Simulation summary

formula & space group & system & functional & result & experiment \\
\hline
Zn4MgO5 & P3m1 & (0001)-plane biaxial strain: +0.5% & rigid-ion Morse (force field) & mean atomic volume 11.7 A^3/atom & - \\
beta-quartz GeO2 & P6222 & - & LDA & calculated electronic band gap 3.17 eV & GeO2 (rutile, P42/mnm): band gap = 4.68 eV (10 K, optical absorption) \\
SnSiC2 & P63mc & [1-100], [0001] shear strain component = +3% & GW (G₀W₀@PBE) & calculated minimum vertical band gap 2.833 eV & - \\
ZrWS2Se2 & Pm & - & PBE+D3(BJ) & D(E) averaged from about 0.4 eV below to about 0.4 eV above E_F 0.546 states/eV per atom & - \\